Computed values

InAl2GaAs2Sb2 in Pm, monoclinic by r2SCAN meta-GGA => formation energy -0.35 eV per atom
aluminum chloride (AlCl3) in R-3, rhombohedral, at 4.5 GPa by DD-RSH-CAM => theoretical Eg 8.41 eV
titanium gold nitride Ti3AuN in Pm-3m, cubic, +1% biaxial strain in the (001) plane by r2SCAN meta-GGA => magnetic moment 0.21 Bohr magnetons per atom
titanium vanadium boride TiVB4 in Immm, orthorhombic by HISS => cell volume per atom 7.9 Å³/atom
zirconium tantalum nitride ZrTaN2 in P-3m1, trigonal by optB88-vdW => minimum optical phonon frequency ω_min at the Γ point (imaginary modes negative) 144.6 cm⁻¹
scandium aluminum nitride Sc2AlN3 in Immm, orthorhombic, -0.5% uniaxial strain along [001] by DFT (PBEsol) => minimum optical phonon frequency ω_min at the Γ point (imaginary modes negative) 112.8 cm⁻¹
Au-Ag compound Au2Ag3 in I4/mmm, tetragonal, at 3 GPa by r²SCAN-L => theoretical Eg 0.00 eV
cesium hydrosulfide (CsHS) in P2_1/m, monoclinic, -1% biaxial strain in the (010) plane by DFT (PBEsol) => minimum optical phonon frequency ω_min at the Γ point (imaginary modes negative) 10.98 cm⁻¹, direction-averaged optical dielectric constant 3.008, n_avg (long-wavelength limit, mean over directions) 1.734
MgLa2 in Cmcm, +1% biaxial strain in the (001) plane by HSE06 hybrid DFT => cell volume per atom 34.9 Å³/atom
Sc-Rh-In compound ScRh2In in Fm-3m, cubic by DFT-LDA => electronic DOS in a window of about ±0.2 eV centered on the Fermi energy 0.218 states/eV per atom, average electron speed at the Fermi level 4.628 10⁵ m/s
magnesium peroxide (MgO2) in Pa-3, cubic, +1.5% uniaxial strain along [001] by AM05 => cell volume per atom 9.6 Å³/atom
Fe-Rh-Sn-Pb compound Fe2Rh4SnPb in Cmmm, orthorhombic by GAM (remark: doubtful: it includes the strain energy of another functional's geometry) => formation energy -0.29 eV per atom
sodium indium selenide NaInSe2 in P-6m2, hexagonal by WC => formation energy -0.59 eV per atom
Sc2V2O7 in C2/m by LAK => highest spin moment of any atom 1.034 μ_B
cesium rubidium potassium sulfide CsRbK2S2 in P4mm, tetragonal by DFT (PBEsol) (remark: without LO-TO splitting) => highest-frequency Γ mode without LO–TO splitting 193 cm⁻¹
manganese cobalt germanide MnCo2Ge in Fm-3m, cubic, -1.5% biaxial strain in the (001) plane by HSE06 hybrid DFT => minimum optical phonon frequency ω_min at the Γ point (imaginary modes negative) 214.8 cm⁻¹
platinum(II) sulfide (PtS) in P4_2/mmc, tetragonal by DFT (PBEsol) => cell volume per atom 18.3 Å³/atom [experimental value: volume 18.36 Å³/atom (diffraction)]
chalcopyrite-type zinc tin antimonide by HSE06 hybrid DFT => formation energy -0.13 eV per atom
Y-Cu-Ag-Zn compound YCu2Ag2Zn2 in Imm2, orthorhombic by DFT-LDA => cell volume per atom 15.5 Å³/atom
Ta2Nb2Co4Si3Ge in I-42m, tetragonal by HSE06 hybrid DFT => maximum phonon frequency at Γ (simulation cell) 381.8 cm⁻¹, formation energy referenced to the P-4m2 phases of TaNbCo2Si2 and TaNbCo2Ge2 -0.713 meV atom⁻¹
Ca3SeC3 in Cmmm, orthorhombic, +1.5% uniaxial strain along [010], other dimensions held by r2SCAN meta-GGA => strain-induced change in total energy 2.434 meV atom⁻¹, stress along the uniaxial loading direction (positive for tension) 2.433 GPa
Nb2CSb MAX phase by RPA@r²SCAN => formation energy -0.52 eV per atom
BeZn3Te4 in P-43m by r²SCAN+D3(BJ)-ATM => static relative permittivity 9.8
AgTeF6 in Fm-3m, cubic by DFT (PBEsol) (remark: without LO-TO splitting) => highest-frequency Γ mode without LO–TO splitting 458 cm⁻¹
Sr2ZnO2Br2 in C2/m, monoclinic, +0.5% biaxial strain in the (100) plane by HSE06+BSE => n(589 nm) with excitonic effects 2.052
Cd2HgSSe2 in P3m1, trigonal by r2SCAN meta-GGA => calculated density 6.109 g/cm^3, average nearest-neighbor distance ⟨dNN⟩ 2.608 Å, length of lattice vector a 4.287 Å, c-axis length 10.51 Å, Hg-site bond length averaged over the 4 nearest neighbours 2.635 Å
Ga4NP3 in Pmm2, orthorhombic by PET-MAD-S 1.6 (machine-learned potential) => cell volume per atom 17.7 Å³/atom
Sc-Ru-Ag compound Sc3RuAg2 in P4/mmm, tetragonal, on the lattice of Sc3RuPt2 by r2SCAN meta-GGA => theoretical Eg 0.00 eV
magnesium cadmium zinc sulfide MgCdZn2S4 in I-42m, tetragonal by DFT (PBEsol) => electron band mass 0.18 m₀
Al6PAs5 in P-4m2 by GW (G0W0@r²SCAN) => theoretical Eg 2.17 eV
Al4AsSe3 in I4/mmm, tetragonal by HISS => cell volume per atom 19.1 Å³/atom
strontium lanthanum tin oxide SrLa2SnO6 in R-3, rhombohedral by r²SCAN+rVV10 => electron band mass 0.53 m₀